Simulation summary

CdCN2 [R-3m, rhombohedral], +1.5% uniaxial strain along [11-20] | PBEsol | volume: 13.1 Å³ per atom [measured: unstrained CdCN2 (R-3m): volume 13.10 Å³/atom (diffraction)]
tantalum silicide (TaSi) [I4_1md, tetragonal] | r2SCAN | mass density: 10.26 g/cm³ | mean nearest-neighbour distance: 2.571 Å | unit cell dimension a: 3.398 Å | c lattice constant: 11.72 Å | average nearest-neighbor distance at the 6-coordinate Si site: 2.592 Å
GeSeH2 [Cm, monoclinic], on the lattice of GeSH2 | DD-RSH-CAM | computed band gap: 2.74 eV
Na2InYI6 [R3] | PBEsol | electron effective mass: 0.88 m_e
Pb3Si4Ge [Pm, monoclinic] | r2SCAN+rVV10 | average DOS within approximately ±0.4 eV of the Fermi level: 0.209 states/eV per atom
rock-salt InN [Fm-3m, cubic], +2.25% shear strain between [110] and [001] | r2SCAN (remark: without LO-TO splitting) | highest phonon wavenumber at q = 0 (without LO–TO splitting): 283 1/cm [measured: InN (F-43m): highest zone-centre phonon 457 cm⁻¹ (film, Raman scattering)]
TaNb3S8 [C2/m] | r2SCAN (remark: doubtful: it includes the strain energy of another functional's geometry) | formation energy: -1.19 eV atom⁻¹
indium gallium aluminum arsenide (InGa2Al3As6) [P3m1, trigonal], +1.5% biaxial strain in the (0001) plane | PBEsol | strain energy Es: 4.904 meV per atom | mean in-plane stress σ∥ (positive = tensile): 2.166 GPa
francium palladium hydride (FrPdH) [Cmcm, orthorhombic] | PBEsol | electron effective mass: 0.47 m_e
SnMn2S6 [P-3m1], on the lattice of TiMn2S6 | r2SCAN+rVV10 | mean nearest-neighbour distance: 2.392 Å | average nearest-neighbor distance at the 6-coordinate Sn site: 2.496 Å
strontium tin iodide (Sr2SnI6) [C2/m, monoclinic], +1.5% biaxial strain in the (001) plane | r2SCAN50 | computed smallest direct gap: 5.293 eV
ThOsH6 [R-3m], +3% biaxial strain in the (10-10) plane | MACE-MPA-0+D3(BJ) (machine-learned potential) | strain energy Es: 10.51 meV per atom | mean in-plane stress σ∥ (positive = tensile): 6.193 GPa